Simulation summary

| Formula | Symmetry | Case | Functional | Remark | Result | experimental value |
|---|---|---|---|---|---|---|
| Ba2PCl | R-3m | uniaxially strained by -0.8% along [11-20] | DFT (PBEsol) | - | computed lowest direct band-gap energy E_dir 1.001 eV | - |
| InAlP2 | P-4m2 | +2% biaxial strain in the (001) plane | HSE06@PBE | doubtful: the k-mesh, or the interpolation on it, may be too coarse | computed band-gap energy 2.09 eV | In0.5Al0.5P (zincblende random alloy, F-43m): smallest direct gap = 2.6 eV (film, low-temperature optical absorption) |
| Sc2MgS4 | Fd-3m | lattice parameters set to MgIn2S4 values | DFT (PBE) | - | computed lowest direct band-gap energy E_dir 1.614 eV | unstrained Sc2MgS4 (Fd-3m): band gap = 3.0 eV (powder, 300 K, optical) |
| SnTiSr2O6 | Amm2 | - | LDA+U | doubtful | me* 0.68 mₑ | - |
| FeCo | P-6m2 | - | DFT (PBE) | not the ground state | density of states within about 0.2 eV of the Fermi energy 1.505 states/eV per atom; spin polarization near EF -68.17 %; max. atomic spin moment ms 2.431 Bohr magnetons | FeCo (Pm-3m): ordered moment = 2.9 μB (for Fe, ordered alloy, neutron diffraction and magnetometer) |
| CsCl-type AlIr | - | - | r2SCAN+rVV10 | - | polycrystalline Poisson's ratio ν (Hill average) 0.308; aggregate compressional wave velocity VP 5.462 km/s; transverse wave speed cT in a polycrystalline solid 2.877 km/s; elastic Debye temperature θD 404.0 K | - |
| In3AlN4 | Cm | +1.5% biaxial strain in the (001) plane | r2SCAN meta-GGA | - | me* 0.10 mₑ | - |
| 2H-SnS2 | - | ε_biax = -0.8% in the (0001) plane | PET-OMAD-S+D3(BJ) (machine-learned potential) | - | volume per atom 20.9 Å³ per atom | - |
| fluorite-type CoSi2 | Fm-3m | uniaxially strained by -1.5% along [110] | GFN1-xTB (tight binding) | - | volume per atom 13.6 Å³ per atom | unstrained CoSi2 (Fm-3m): volume = 12.87 Å³/atom (diffraction) |
| MoZrHf2N4 | Pmm2 | - | MACE-MPA-0 (machine-learned potential) | - | formation energy -1.43 eV/atom | - |
| VTiC2 | R-3m | - | LAK | - | density of states within about 0.2 eV of the Fermi energy 0.395 states/eV per atom; average band velocity magnitude at EF 4.449 10⁵ m/s | - |
| Pb3La | Pm-3m | lattice parameters set to LaSn3 values | MACE-MPA-0 (machine-learned potential) | - | lowest zone-center optical phonon frequency (negative if imaginary) 67.58 1/cm | - |
| PtHfS2Se2 | Pm | - | SevenNet-0+D3(BJ) (machine-learned potential) | - | lowest zone-center optical phonon frequency (negative if imaginary) 39.67 1/cm | - |
| Mo3WTe8 | P-6m2 | +3% [1-100] uniaxial strain, lateral dimensions fixed | r2SCAN+rVV10 | - | hole eff. mass (directional harmonic avg.) 1.304 mₑ | - |
| PbBaO2S | P4/mmm | at 4.5 GPa | DFT (PBE) | doubtful | density of states within about 0.2 eV of the Fermi energy 0.231 states/eV per atom | - |
| CuCoGe2 | Pmn21 | ε_biax = -0.5% in the (100) plane | DFT (PBE) | - | computed band-gap energy 0.00 eV | - |
| Si | Ia-3 | - | DFT (PBE) | - | relative energy ΔE vs. the lonsdaleite-type polymorph 146.3 meV/atom | - |
| SbB3N4 | Pmm2 | - | rev-vdW-DF2 | - | volume per atom 13.3 Å³ per atom | - |
| Mn2Fe3 | Fmmm | -2.4% biaxial strain in the (001) plane | DFT (PBEsol) | - | maximum distance from Fe to its first-shell neighbors 2.429 angstrom; relative change in the (001) interplanar spacing 1.672 % | - |
| Au2BrI | Amm2 | +2% equibiaxial strain in (010), other strain components zero | PBE+D3 | - | N(EF) 0.091 states/eV per atom | - |
| NbTaO5 | Pm | ε_biax = +1.2% in the (001) plane | revPBE | - | computed lowest direct band-gap energy E_dir 2.196 eV | - |
| Hg5La | P6/mmm | - | DFT (PBEsol) | - | volume per atom 24.8 Å³ per atom | - |
| NbVS4 | P21/c | - | DFT (PBEsol) | - | volume per atom 17.3 Å³ per atom | - |
| HfGeTiO6 | Imm2 | - | DFT (PBEsol) | - | computed band-gap energy 0.41 eV | - |
| BiCo5Nd4Ho8 | Immm | - | DFT (PBE) | - | volume per atom 25.3 Å³ per atom | - |
| ZrHfN2 | P-6m2 | +2.25% equibiaxial strain in (10-10), other strain components zero | PET-OMat-S (machine-learned potential) | - | energy relative to the unstrained structure 20.98 meV/atom; direction-averaged in-plane stress σip (positive for tension) 12.08 GPa | - |
| SnTiPb2O6 | P4mm | ε_biax = +2.4% in the (110) plane | DFT (PBEsol) | - | me* 0.59 mₑ | - |
| Fe3CoNi8 | P2/m | - | EAM (force field) | - | arithmetic mean of the Voigt and Reuss shear moduli 68.24 GPa; isotropic Young's modulus in the Voigt–Reuss–Hill (VRH) scheme 179.2 GPa | - |
| Al3P2As | P3m1 | -0.5% uniaxial strain along [0001] | DFT (PBEsol) | - | energy relative to the unstrained structure 0.244 meV/atom; uniaxial stress (+ tensile, − compressive) -0.694 GPa | - |
| CrTiN2 | P4/mmm | +1.2% uniaxial strain along [001] | DFT (PBEsol) | - | lattice constant a 2.935 angstrom; length of lattice vector c 4.181 angstrom; mass density 5.896 g/cm3; mean distance to the closest neighbouring atom 2.075 angstrom; shortest Ti nearest-neighbour distance 2.075 angstrom; maximum distance from Ti to its first-shell neighbors 2.091 angstrom | - |
| SnTeSe | Cm | - | revPBE | - | density of states within about 0.4 eV of the Fermi energy 0.387 states/eV per atom | - |
| Hg4CdSSe4 | Imm2 | - | PET-MAD-S 1.6 (machine-learned potential) | - | formation energy -0.36 eV/atom | - |